Calculated properties

r2SCAN+U run on zinc manganese aluminum oxide (ZnMn3Al8O16) [P-4m2] finished: bulk elastic modulus = 203 GPa
r2SCAN+U+rVV10 run on bismuth iron oxide (BiFeO3) [R-3] finished: bulk elastic modulus = 51 GPa [expt.: BiFeO3 (R3c): bulk modulus 100 GPa (powder, synchrotron XRD in a diamond anvil cell at room temperature)]
r2SCAN run on lanthanum bismuth oxide (La2BiO2) [I4/mmm] finished: bulk elastic modulus = 64 GPa
r2SCAN run on LiTa3S6 [P6322] finished: bulk elastic modulus = 53 GPa
r2SCAN run on Heusler Ru2TaAl finished: bulk elastic modulus = 261 GPa
r2SCAN+rVV10 run on PtSiS [P2_13] finished: bulk elastic modulus = 165 GPa
r2SCAN run on titanium osmium tin oxide (Ti3Os2SnO) [Fd-3m] finished: bulk elastic modulus = 219 GPa
r2SCAN+rVV10 run on Ce3Ni3Sb4 [I-43d] finished: bulk elastic modulus = 101 GPa
r2SCAN run on Na2Ta3B8 [R-3m] finished: bulk elastic modulus = 122 GPa
r2SCAN run on Na-Zr-Ta-Bi compound NaZr2Ta4Bi2 [I4/mmm] finished: bulk elastic modulus = 76 GPa
r2SCAN+rVV10 run on potassium lutetium fluoride (K3LuF6) [Ia-3] finished: bulk elastic modulus = 36 GPa
r2SCAN run on zinc indium oxide (Zn8In2O11) [Immm] finished: bulk elastic modulus = 148 GPa
r2SCAN run on Zr3AlGe2Si3 [Fdd2] finished: bulk elastic modulus = 123 GPa
r2SCAN run on Ba-Al-Bi compound Ba7Al2Bi [Cmc2_1] finished: bulk elastic modulus = 15 GPa
r2SCAN run on EuMg7Ga8Al8O32 [C2] finished: bulk elastic modulus = 195 GPa
r2SCAN+rVV10 run on rubidium tin arsenide (RbSn2As2) [C2/m] finished: bulk elastic modulus = 39 GPa
r2SCAN run on La3AsS3 [P2_13] finished: bulk elastic modulus = 73 GPa
r2SCAN run on titanium tantalum iridium carbide (Ti5Ta2Ir2C6) [R-3m] finished: bulk elastic modulus = 272 GPa
r2SCAN run on CaGe2O5 [Pbcn] finished: bulk elastic modulus = 120 GPa
r2SCAN run on rubidium uranium oxide (Rb2UO4) [I4/mmm] finished: bulk elastic modulus = 59 GPa
r2SCAN run on Ni-Pt-Zn compound NiPtZn2 [P4/mmm] finished: bulk elastic modulus = 182 GPa
r2SCAN+U+rVV10 run on VSbO5 [P2_1/c] finished: bulk elastic modulus = 146 GPa
PBEsol run on Mo4AgB4Sb [I-42m] finished: bulk elastic modulus = 193 GPa
r2SCAN run on BaLaAlOsSiO3 [P4/nmm] finished: bulk elastic modulus = 129 GPa
r2SCAN run on tantalum palladium gallium carbide (Ta3PdGa2C) [Fd-3m] finished: bulk elastic modulus = 218 GPa
r2SCAN+rVV10 run on α-AgGaO2 [R-3m] finished: bulk elastic modulus = 166 GPa [expt.: bulk modulus 169 GPa (3-layer polytype, powder, synchrotron XRD to 9.7 GPa)]
r2SCAN run on Mn-Ni compound Mn3Ni5 [Cmmm] finished: bulk elastic modulus = 168 GPa
r2SCAN run on lithium palladium hydride (Li2PdH2) [I4/mmm] finished: bulk elastic modulus = 48 GPa
r2SCAN run on praseodymium rhodium boride (PrRh4B4) [P4_2/nmc] finished: bulk elastic modulus = 235 GPa
r2SCAN+rVV10 run on Mg6SbAsN2 [Fm-3m] finished: bulk elastic modulus = 92 GPa
r2SCAN run on tantalum gold nitride (Ta6Au3N2) [C2/m] finished: bulk elastic modulus = 218 GPa
r2SCAN run on magnesium hafnium tungsten oxide (MgHfW3O12) [P2_13] finished: bulk elastic modulus = 41 GPa